DFT results

When AgCu₂PO₄ (P1̄) is calculated with r2SCAN+rVV10, the atomic volume is 12 A^3/atom. We ran r2SCAN+U on Cu₂MnTiO₆ (P2/m) and found that its atomic volume is 10 A^3/atom. When Li₆TiSi (Pmmn) is calculated with r2SCAN, the atomic volume is 19 A^3/atom. We ran r2SCAN on TiO2 (C2/c) and found that its atomic volume is 16 A^3/atom. Experiment gives TiO2 (P42/mnm) a volume of 10.39 Å³/atom (300 K, diffraction). When Ba₂MnAuTe₂F₃ (Cm) is calculated with r2SCAN+rVV10, the atomic volume is 25 A^3/atom. We ran r2SCANh on SrCaRuH₆ (F4̄3m) and found that its atomic volume is 11 A^3/atom. When Ba₂HfReN₅ (P2₁/m) is calculated with r2SCAN, the atomic volume is 17 A^3/atom. We ran r2SCAN+rVV10 on CsBi2VO6 (P-1) and found that its atomic volume is 20 A^3/atom. We ran r2SCAN+rVV10 on Pt₄CuSb₃ (C2) and found that its atomic volume is 20 A^3/atom. We ran r2SCAN+rVV10 on Cu₂SnO₅ (P2) and found that its atomic volume is 11 A^3/atom. When ordered Sc₀.₄Ga₀.₆N (Pmn2₁) is calculated with r2SCAN, the atomic volume is 11 A^3/atom. We ran r2SCAN on SrNi₅ (P6/mmm) and found that its atomic volume is 14 A^3/atom.